DFT results

cubic Laves phase Ni2Ca by PBEsol → calculated energy band gap 0.0 eV; vs measured: band gap 0 eV (a metal, no gap)
LaZn2Si2 in No. 123 by vdW-DF2 → calculated energy band gap 0.0 eV
Pb4BeMgS6 in No. 8 by HSE06 → calculated energy band gap 2.4 eV
C10H11NTe in No. 2, 2 GPa by rVV10 (remark: doubtful: the cell isn't fully relaxed) → calculated energy band gap 2.5 eV
Ni3As2Te2 in No. 12 by WC → calculated energy band gap 0.0 eV
Rb4Te3Se in No. 6, +3% (001) biaxial strain, out-of-plane dimension fixed by WC → calculated energy band gap 0.9 eV
B2 USb by MS0 → calculated energy band gap 0.0 eV; vs measured: USb (NaCl type, Fm-3m): band gap 0 eV (metallic, no gap)
PbCdTe2 in P4/mmm by HSE06 → calculated energy band gap 0.0 eV
M'-fergusonite TaErO4 by SOGGA → calculated energy band gap 0.6 eV
CoZn6Pd in P4/mmm by LDA (VWN) → calculated energy band gap 0.0 eV
ZnMnPb2O2SeS in No. 156 by r2SCAN → calculated energy band gap 0.8 eV
PdMoWV in No. 99, P4mm atomic arrangement with 43% mixed pairs by SOGGA → calculated energy band gap 0.0 eV
GaPdIrFe in No. 216 by TM → calculated energy band gap 0.0 eV
AlTlPo2 in No. 140, ε_biax = +4.5% in the (001) plane by HSE06 → calculated energy band gap 0.4 eV
FeWV6 in No. 38 by HISS → calculated energy band gap 0.0 eV
Ga2InTeSe2 in No. 156 by rev-vdW-DF2 (remark: doubtful: the gap is so narrow that the bands may be crossed or inverted) → calculated energy band gap 0.0 eV